Simulation summary

Crystal & Space group & System & expt. & Method & Remark & Result \\
\hline
Cu$_{2}$CdSn & #187 & (11$\bar{2}$0) facet, 8.4 Å slab & - & PBE & - & γ$_{surf}$ 0.74 J m⁻² \\
baddeleyite TiO$_{2}$ & - & (100) facet, 4.7 Å slab & TiO2 (phase not stated): electron affinity 4.1 eV (from conduction band minimum versus vacuum) & PBEsol & - & E$_{vac}$ − E$_{CBM}$ 5.23 eV \\
KNbO3 & Amm2 & neutral O vacancy (6-fold site), 30-atom cell & - & HSEsol & - & calculated largest energy gap near the Fermi level 2.764 eV; calculated highest occupied to lowest unoccupied eigenvalue gap 0.000 eV \\
HfSSe & P2/m & neutral Hf vacancy (next to 2 S and 4 Se), 24-atom cell & - & PBE+D3(BJ) & - & avg. 1NN radial relaxation around the defect (+ outward, − inward) -0.063 Å; largest atomic shift in the host crystal 0.183 Å \\
HfNbCN & #187 & B replacing C, substituted fraction x = 1/8 & - & PBEsol & - & unit-cell parameter a 3.111 Å; c-axis lattice parameter 10.77 Å; avg. dopant–NN distance (6 neighbors) 2.252 Å; lattice volume change on a per-atom basis 0.667 % \\
Zr2SiGe & Pmn21 & (100) surface, 7.6 Å film & - & PBE & - & calculated bandgap 0.00 eV \\
AuCuSn$_{2}$ & #44 & (010) facet, 15.8 Å slab & - & PBEsol & - & DOS within ~0.2 eV of E$_{F}$ 0.450 states/eV per atom \\
TiNbSi4 & Amm2 & neutral Ti vacancy, 30-atom cell & - & PBEsol & - & DOS within ~0.4 eV of E$_{F}$ 0.319 states/eV per atom \\
hexagonal TaSi$_{2}$ & - & (0001) facet, 6.6 Å slab & - & r2SCAN+SOC & - & DOS within ~0.2 eV of E$_{F}$ 0.787 states/eV per atom \\
IrNiGeSi & Pmm2 & - & - & MACE-MPA-0 (machine-learned potential) & - & heat of formation -0.32 eV/atom \\
Ge3C & P63mc & - & - & LDA & - & DOS within ~0.2 eV of E$_{F}$ 0.174 states/eV per atom \\
wolframite InTaO$_{4}$ & #13 & neutral In vacancy, calculated in a cell of 24 atoms & - & r2SCAN & - & avg. 1NN radial relaxation around the defect (+ outward, − inward) 0.147 Å; largest atomic shift in the host crystal 0.341 Å \\
NaCl-type CdSe & - & (001) facet, 11.5 Å slab & - & PBEsol & doubtful & DOS within ~0.2 eV of E$_{F}$ 0.182 states/eV per atom \\
TiPtSi$_{2}$ & #31 & (010) facet, 5.5 Å slab & - & PBEsol & - & DOS within ~0.2 eV of E$_{F}$ 0.812 states/eV per atom \\
HfSiTe4 & Cmc21 & - & - & rev-vdW-DF2 & - & heat of formation -0.42 eV/atom \\
ordered Mg$_{3}$Sb$_{0.5}$As$_{1.5}$ & #166 & - & - & SCAN & - & heat of formation -0.50 eV/atom \\
Mg$_{2}$SnBr$_{6}$ & #12 & - & - & PBE+D3(BJ) & - & softest optical mode frequency at q = 0 (negative if unstable) 37.68 cm-1 \\
HfZr2N3 & I4/mmm & (110) surface, 6.8 Å film & - & PBE & - & DOS within ~0.2 eV of E$_{F}$ 0.308 states/eV per atom \\
Ruddlesden-Popper Ba$_{2}$PbO$_{4}$ & - & (001) facet, 19.9 Å slab & - & PBE0@PBE & - & ionisation energy 5.47 eV \\
ZnCd7S4Se3Te & Pm & - & - & Stillinger-Weber (force field) & - & volume 26.3 Å³ per atom \\
PdNiGe$_{2}$ & #31 & (100) facet, 7.1 Å slab & - & PBE & - & γ$_{surf}$ 1.20 J m⁻² \\
zinc-blende InP & F-43m & (110) surface, 16.6 Å film & electron affinity 4.4 eV ((110) face, derived from the photoelectric threshold) & r2SCAN & - & E$_{vac}$ − E$_{CBM}$ 4.06 eV \\
Ta$_{2}$Si & - & (101)-oriented film, around 10 Å in thickness & - & LDA & - & DOS within ~0.2 eV of E$_{F}$ 0.823 states/eV per atom \\
BaCdPF & #129 & (100) facet, 13.1 Å slab & - & PBE+D3(BJ) & - & E$_{vac}$ − E$_{CBM}$ 2.43 eV \\